Crystal  Space group  Case  Theory  Remark  Result  experiment
Zr₃Mg₂O₈  P6₃mc  -  RPBE  -  calculated minimum direct band gap 4.208 eV  -
Ti₂ZrBa₃O₉  Pmm2  at 2.5 GPa  PW91  -  m_e* 0.70 m_e  -
Zn₄RbAs₃  P4/mmm  under uniaxial strain of +1.6% in the [110] direction  PBEsol  -  length of lattice vector a 4.144 angstrom; length of lattice vector c 10.19 angstrom; mass per unit volume 5.429 g/cm3; avg. NN distance r_NN 2.642 angstrom; smallest first-neighbour distance of zinc 2.489 angstrom; largest Zn–ligand distance in the first coordination shell 3.215 angstrom  unstrained Zn4RbAs3 (P4/mmm): a = 4.171, c = 10.355 Å (200 K, diffraction)
2H-molybdenum ditelluride  P6₃/mmc  +4.5% (0001) biaxial strain  LDA  -  cell volume per atom 26 A^3/atom  unstrained MoTe2 (P63/mmc): volume = 24.96 Å³/atom (diffraction)
Sc₄Y₃N₇  C2/m  C2/m atomic arrangement with 43% mixed pairs  PET-OMAD-S (machine-learned potential)  -  ΔE_f -2.0 eV/atom  -
Mo₂WTaSe₈  Cm  [001] axis strained by +2.25%, remaining dimensions unchanged  PBE+D3(BJ)  -  calculated bandgap energy 0.0 eV  -
BAlSb₂  P3m1  -  PET-OMat-S (machine-learned potential)  without LO-TO splitting  maximum zone-center phonon frequency (no LO-TO splitting) 512 cm⁻¹  -
AuTh  Cmcm  +1% (001) biaxial strain  r2SCAN+SOC  -  density of states within about 0.2 eV of the Fermi energy 1.020 states/eV per atom; average Fermi velocity 3.220 10⁵ m/s  -
NbTaK₂O₆  R3m  -  PBEsol  doubtful: it includes the strain energy of another functional's geometry  ΔE_f -2.8 eV/atom  -
Fe₂BiTiO₆  R3  at 6 GPa  PBE  -  change in cell volume -3.955 %  -
L12 NiFe₃  Pm-3m  -  PBEsol  doubtful  largest single-site spin moment (m_max) 2.296 μB; Poisson's ratio (Voigt–Reuss–Hill average) 0.169  -
Al₂PAs  Cm  under uniaxial strain of -0.5% in the [100] direction  MACE-MPA-0+D3(BJ) (machine-learned potential)  -  cell volume per atom 21 A^3/atom  -
Zn₅PbS₆  P3m1  -  MACE-MPA-0+D3(BJ) (machine-learned potential)  -  ΔE_f -0.8 eV/atom  -
PbCo₃MnGe₃  R3  -  MACE-MPA-0 (machine-learned potential)  -  ΔE_f 0.1 eV/atom  -
ZrPbO₂Se  P4/mmm  at 6 GPa  PBEsol  -  m_e* 0.12 m_e  -
Al (aluminum)  -  input structure in space group I4/mmm  r2SCAN+rVV10  -  C44 51.50 GPa; E − E_fcc -5.16 meV/atom  C44 = 28.5 GPa (single crystal, 293 K, ultrasonic)
CoMoSi₄  R-3m  at 1.5 GPa  r2SCAN  -  density of states within about 0.2 eV of the Fermi energy 0.344 states/eV per atom  -
WRuO₅  I4mm  at 1.5 GPa  PBEsol  -  net magnetization 0.1 μB/atom  -
hexagonal diamond (carbon)  -  -  HSE06@PBE  -  calculated bandgap energy 4.4 eV  C (diamond, Fd-3m): band gap = 5.6 eV (0 K)
ZnHg₃CdMgTe₆  P1  under uniaxial strain of +1.2% in the [010] direction  r2SCAN  -  total energy per atom referenced to zero strain 0.587 meV/atom; σ_uniaxial (tensile > 0) 0.495 GPa  -
AlIn₂N₃  Imm2  -  r2SCAN  -  mass per unit volume 6.046 g/cm3; avg. NN distance r_NN 1.981 angstrom; length of lattice vector a 3.360 angstrom; unit-cell parameter b 10.17 angstrom; length of lattice vector c 4.800 angstrom; mean distance between the nitrogen site and the 4 closest atoms 2.077 angstrom  -
Mn₃LiNaO₆  C2  under uniaxial strain of +1% in the [100] direction  PBEsol  -  largest single-site spin moment (m_max) 3.516 μB; total energy per atom referenced to zero strain 0.309 meV/atom; σ_uniaxial (tensile > 0) 1.208 GPa  -
GeC₃O₈  C2  [100] axis strained by +3%, remaining dimensions unchanged  PBEsol  -  m_h* (harmonic average over directions) 2.029 m_e; total energy per atom referenced to zero strain 3.160 meV/atom; σ_uniaxial (tensile > 0) 4.442 GPa  -
Ni₂PtSi₆  P-3m1  lattice fixed to that of CoNi₂Si₆  PW91  -  density of states within about 0.2 eV of the Fermi energy 0.263 states/eV per atom  -